First-principles data

At the optB88-vdW level, hexagonal close-packed Lu shows a cell volume per atom of 27.9 Å3/atom. Measurements on it find a volume of 29.69 Å³/atom (diffraction). According to DFT (PBEsol), Co [Fm-3m] has a bulk modulus of 241 GPa. Measurements on it find a bulk modulus of 187 GPa (fcc). At the DFT (PBE) level, ordered Zr0.5Ti0.5O2 [P21212] (-0.5% biaxial strain parallel to (010)) (remark: without LO-TO splitting) shows a highest phonon wavenumber at q = 0 (without LO–TO splitting) of 766 cm^-1. Experimentally, unstrained Zr0.5Ti0.5O2 (alloy, Pbcn) has a highest zone-centre phonon of 799 cm⁻¹ (Raman spectroscopy). According to DFT-LDA, HfZr2N3 [P-3m1] has a density of states within about 0.2 eV of the Fermi energy of 0.315 states/eV per atom. At the PW91 level, Sn2V [P6422] (uniaxial strain ∥ [0001]: +2.4%) shows a total magnetic moment per atom of 0.21 μ_B/atom. At the PBE+D3(BJ) level, MoYSe3 [P3m1] shows a formation energy of -0.77 eV/atom. At the r2SCAN meta-GGA level, B2 PdMn [Pm-3m] (remark: not the ground state) shows a density of states within about 0.2 eV of the Fermi energy of 0.473 states/eV per atom, an average v_F of 7.086 10⁵ m/s, a near-E_F spin polarization of -35.66 % and a largest on-site spin moment of 4.155 μ_B. Measurements on PdMn (CuAuI type, P4/mmm) find an ordered moment of 4.4 μB (for Mn, 298 K, neutron diffraction). At the HSE06@PBE level, In2AlGaO6 [R3] (-3% biaxial strain in the (0001) plane, other dimensions held) shows a calculated lowest direct band-gap energy E_dir of 3.937 eV.